Simulation summary

triclinic SnCu2SiF12 [P-1] by SevenNet-0 (machine-learned potential) -> mean atomic volume 13.0 A^3/atom
γ-InSe, -1% [1-100] uniaxial strain by rev-vdW-DF2 -> mean atomic volume 29.7 A^3/atom
cubic Hf3N4, +2.4% [111] uniaxial strain by HISS -> mean atomic volume 10.8 A^3/atom; vs observed: unstrained Hf3N4 (I-43d): volume 10.75 Å³/atom (diffraction)
monoclinic ReW2SSe5 [Cm] by rev-vdW-DF2 -> mean atomic volume 19.9 A^3/atom
Ni3P [I-4], -2.4% uniaxial strain along [001] by MACE-MPA-0 (machine-learned potential) -> mean atomic volume 10.9 A^3/atom; vs observed: unstrained Ni3P (I-4): volume 10.98 Å³/atom (diffraction)
monoclinic Sr12Si3GeO4 [Pm], +3% [001] uniaxial strain by PBEsol -> mean atomic volume 25.4 A^3/atom
hexagonal Sn2Ti3Zr3Ge [P-62m] by r²SCAN -> mean atomic volume 20.0 A^3/atom
cubic AlCu4 [P2_13], biaxial ε∥ = -2%, (110) plane by r²SCAN -> mean atomic volume 12.0 A^3/atom
rhombohedral AlMo4W2Ti [R-3m], R-3m site ordering, fraction of unlike pairs = 100% by r²SCAN -> mean atomic volume 15.6 A^3/atom
tetragonal Fe3Ta2Hf [P4/mmm] by MACE-MPA-0 (machine-learned potential) -> mean atomic volume 14.6 A^3/atom
monoclinic GaIn3NPAs2 [Cm] by PET-OMAD-S+D3(BJ) (machine-learned potential) -> mean atomic volume 21.8 A^3/atom
rhombohedral GaMn2VO6 [R3] by PBEsol -> mean atomic volume 10.0 A^3/atom
rhombohedral In3Ni8Ag [R3m], pressurized to 5 GPa by r²SCAN -> mean atomic volume 12.9 A^3/atom
tetragonal RuTa2Ge2 [P4/mbm] by PET-OMat-S (machine-learned potential) -> mean atomic volume 16.2 A^3/atom
cubic InIrZrMg [F-43m] by HSE06 -> mean atomic volume 17.8 A^3/atom
trigonal Sn5Ge6C [P3m1] by MS-PBEl -> mean atomic volume 26.4 A^3/atom